Calculated properties

CuCr2S4 (P2/m) by DFT-PBE => atomic volume 17 Å^3/atom [expt.: CuCr2S4 (Fd-3m): volume = 16.91 Å³/atom (diffraction)]
BP (boron phosphide) (P-6m2) by GFN1-xTB (tight binding) => atomic volume 11 Å^3/atom [expt.: BP (F-43m): volume = 11.68 Å³/atom (diffraction)]
Al1 B1 N2 (P-6m2) by rev-vdW-DF2 (remark: doubtful: two programs disagree under rev-vdW-DF2) => atomic volume 12 Å^3/atom
Pt1 Rh1 (P4/mmm), +0.8% biaxial strain parallel to (110) by DFT-PBEsol => atomic volume 14 Å^3/atom
Nb2 Pd3 Se8 (Pbam), -2% biaxial strain parallel to (001) by DFT-PBEsol => atomic volume 21 Å^3/atom
ordered W0.5Mo1.5N (Pmm2) by PET-OMAD-S (machine-learned potential) => atomic volume 12 Å^3/atom
Bi1 Ge2 S5 Sb1 (R3m), -0.8% axial strain in the [0001] direction by rev-vdW-DF2 => atomic volume 23 Å^3/atom
As1 Mn1 P1 V1 (P3m1), at 4.5 GPa by CHGNet 0.3.0 (machine-learned potential) => atomic volume 13 Å^3/atom
Fe2 La1 O6 Y1 (P4/mmm) by PET-OMat-S (machine-learned potential) => atomic volume 12 Å^3/atom
Co3 Fe5 Ni2 (P4/mmm) by DFT (LDA) => atomic volume 11 Å^3/atom
S8 V1 W3 (Pmm2) by PBE+D3(BJ) => atomic volume 17 Å^3/atom
TiSnS4 (Imma), at 4 GPa by PBE+rVV10L => atomic volume 20 Å^3/atom